DFT results

When Zn₂Sb [P4/nmm, #129] is calculated with LDA, the density of states within about 0.2 eV of the Fermi energy is 0.366 states/eV per atom. When Bi₂MgO₅ [Cmcm, #63] is calculated with rSCAN, the density of states within about 0.4 eV of the Fermi energy is 0.289 states/eV per atom. We ran r2SCAN on GaN [P6₃/mmc, #194] and found that its calculated minimum direct band gap is 2.210 eV. In the lab, GaN (P63mc) shows a band gap of 3.34 eV. When a free-standing 2D crystal of InBr₃ is calculated with PBEsol, the wavenumber of the lowest-lying optical phonon at the Brillouin zone centre (negative if imaginary) is 48.30 cm^-1. We ran PBEsol on ordered Si₀.₅Ge₀.₅ [Imm2, #44] (under biaxial strain of -1.5% in the (001) plane) and found that its largest Si–ligand distance in the first coordination shell is 2.419 Å and its out-of-plane strain ε_⊥ for the (001) orientation is 1.110 %. When B2 RuNb is calculated with PET-OMat-S (machine-learned potential) (remark: without LO-TO splitting), the ω_max(Γ) is 130 cm^-1. When ordered GaAs₀.₂Sb₀.₈ [R3m, #160] is calculated with WC (remark: doubtful), the density of states within about 0.2 eV of the Fermi energy is 0.027 states/eV per atom. When body-centered cubic Ni is calculated with PBE, the V/N is 11.0 Å3/atom. In experiments on Ni (Fm-3m), the volume is 10.94 Å³/atom (diffraction). We ran r2SCAN on Al₂NP [R3m, #160] (+0.5% axial strain in the [11̄00] direction) (remark: without LO-TO splitting) and found that its ω_max(Γ) is 662 cm^-1. We ran revPBE on hcp Rh [P6₃/mmc, #194] (+0.5% axial strain in the [0001] direction) and found that its density of states within about 0.2 eV of the Fermi energy is 1.757 states/eV per atom. We ran LDA on TiHfCaBaO₆ [I4̄, #82] (under biaxial strain of -1.5% in the (001) plane) and found that its a is 5.469 Å, its unit-cell parameter c is 8.119 Å, its density is 6.834 g/cm³, its mean NN distance is 2.076 Å, its shortest Ti nearest-neighbour distance is 1.929 Å and its largest Ti–ligand distance in the first coordination shell is 1.990 Å. When KRbS₃ [Cmc2₁, #36] (+3% [001] uniaxial strain, lateral dimensions fixed) is calculated with PBEsol, the strain energy per atom is 1.345 meV per atom and the σ_uniaxial (tensile > 0) is 0.574 GPa. We ran PBEsol on PbZrCa₂O₆ [P4/mmm, #123] and found that its average electron effective mass is 0.32 m_0. We ran PBEsol on Ca2SnSb [Amm2] (+2.4% biaxial strain in the (010) plane) and found that its a is 4.324 Å, its b lattice parameter is 4.632 Å, its unit-cell parameter c is 11.93 Å, its density is 4.458 g/cm³, its mean NN distance is 3.134 Å and its shortest Ca nearest-neighbour distance is 3.209 Å. When a free-standing 2D crystal of SnSSe is calculated with PBE (remark: doubtful), the IP is 6.07 eV. When Mg₄SSe₂Te [Pm, #6] is calculated with PBE, the V/N is 27.5 Å3/atom. When W3Mo5 [C2/m] is calculated with LDA, the density of states within about 0.2 eV of the Fermi energy is 0.529 states/eV per atom. When Ba2ScTaO6 [Pmm2] (+3% uniaxial strain along [100], other dimensions held) is calculated with B3LYP, the calculated band gap E_g is 2.99 eV. Measurements on unstrained Ba2ScTaO6 (Fm-3m) find a band gap of 4.66 eV (powder, diffuse reflectance). When Sn5Ge5Si2 [Cm] (+5.4% shear strain between [100] and [010]) is calculated with PBE, the mean NN distance is 2.546 Å, the shortest Ge nearest-neighbour distance is 2.454 Å and the largest Ge–ligand distance in the first coordination shell is 2.740 Å. We ran PBE on Ni₂YSi₂ [I4/mmm, #139] (at 2 GPa) and found that its density of states within about 0.2 eV of the Fermi energy is 0.601 states/eV per atom. We ran MACE-MPA-0 (machine-learned potential) on ordered Hf₀.₅Zr₀.₅O₂ [P4̄m2, #115] (remark: without LO-TO splitting) and found that its ω_max(Γ) is 630 cm^-1. We ran r2SCAN on SnMn₃C [Pm3̄m, #221] and found that its net magnetization is 2.14 μ_B/atom. Experimentally, it has a saturation moment per atom of 0.42 μB (perovskite, ferromagnetic, per Mn atom). When TiZrPb₂O₆ [I4mm, #107] (under biaxial strain of -1.6% in the (001) plane) is calculated with PBEsol, the a is 5.579 Å, the unit-cell parameter c is 8.534 Å, the density is 8.121 g/cm³, the mean NN distance is 2.033 Å, the shortest Ti nearest-neighbour distance is 1.815 Å and the largest Ti–ligand distance in the first coordination shell is 2.310 Å. We ran vdW-DF-cx on ZnGeO₂ [P4/nmm, #129] and found that its E_f is -1.17 eV/atom.